Calculated properties

DFT-PBE gives orthorhombic tungsten osmium boride WOsB6 [Imm2, no. 44] an E_form of -0.23 eV per atom.

DFT-PBE predicts that monoclinic potassium magnesium cobalt hydride KMgCoH6 [C2/m, no. 12] has a magnetic moment per atom of 0.00 μB/atom.

r2SCAN+rVV10 gives tetragonal LaTeF [P4/nmm, no. 129] an E_form of -3.06 eV per atom.

DFT-HSE06 gives cubic magnesium iodide MgI2 [Pa-3, no. 205] a calculated band gap of 2.70 eV.

r2SCAN+U predicts that monoclinic Fr2MnTeO6 [C2/m, no. 12] has a ρ of 6.68 g/cm^3 and an E_compound − E_competing phases of 155 meV per atom.

DFT-PBE gives tetragonal potassium aluminum selenide KAlSe2 [I-42d, no. 122] a cell volume per atom of 29.8 Å^3/atom.

r2SCAN+U+rVV10 predicts that orthorhombic Li7V2O2Br9 [Immm, no. 71] has a magnetic moment per atom of 0.00 μB/atom.

DFT-PBE gives cubic RbIF6 [Fm-3m, no. 225] a cell volume per atom of 28.9 Å^3/atom.

DFT-r2SCAN predicts that tetragonal intermetallic V5IrBe2 [P-4m2, no. 115] (no spin) has an E_form of -0.28 eV per atom.

r2SCAN+U gives monoclinic lithium molybdenum oxide Li4Mo5O10 [C2, no. 5] a ρ of 5.41 g/cm^3 and an E_compound − E_competing phases of 50 meV per atom.

DFT-PBE predicts that rhombohedral barium molybdenum sulfide BaMo6S8 [R-3, no. 148] has a ρ of 5.36 g/cm^3, an E_compound − E_competing phases of 0 meV per atom, an E_coh of 5.21 eV per atom and a Fermi-level density of states of 0.87 per eV per atom.

r2SCAN+D4 gives monoclinic Lu2O(OH)4 [P2_1, no. 4] a ρ of 6.63 g/cm^3 and an E_compound − E_competing phases of 31 meV per atom.

r2SCAN+rVV10 predicts that Sn2P2S6 [R-3] has an O2 mass uptake (step 1) of 7.6 %.

DFT-PBE predicts that rhombohedral thallium calcium iodide TlCaI3 [R3c, no. 161] has a magnetic moment per atom of 0.00 μB/atom.

DFT-PBE gives CoSn-type FeSn a calculated band gap of 0.00 eV. Experiment gives it a band gap of 0 eV (metallic, no gap).

DFT-PBE predicts that Ta2NCl2 [P-3m1] has a cell volume per atom of 19.2 Å^3/atom.

DFT-r2SCAN gives tetragonal sodium vanadium hydride NaVH4 [P4mm, no. 99] a maximum local magnetic moment of 1.11 Bohr magnetons, a magnetization of 0.00 T and an abs(P(EF)) of 16 %.

DFT-PBE predicts that tetragonal silver molybdenum sulfide Ag2MoS4 [I-42m, no. 121] has a calculated band gap of 0.90 eV.

DFT-PBE gives orthorhombic cadmium tin arsenide CdSnAs2 [Pmc2_1, no. 26] an E_form of -0.12 eV per atom. As measured, CdSnAs2 (I-42d) has a formation enthalpy of -60.7 kJ/mol.

DFT-r2SCAN predicts that tetragonal intermetallic Mn4FeIr5 [P4/m, no. 83] has a cell volume per atom of 13.5 Å^3/atom.

DFT-HSE06 gives monoclinic lithium nickel ruthenium oxide Li3Ni2RuO6 [C2/m, no. 12] a magnetization of 0.00 T.

r2SCAN+rVV10 predicts that AgVP2S6 [P2/c] has a cell volume per atom of 20.5 Å^3/atom. As measured, it has a volume of 20.47 Å³/atom (diffraction).

DFT-r2SCAN predicts that U3Rh4Ge4 [Immm] has an E_form of -0.72 eV per atom.

r2SCAN+rVV10 predicts that Hf2ICl5 [Amm2] has an interchain binding energy of 115 meV/Å.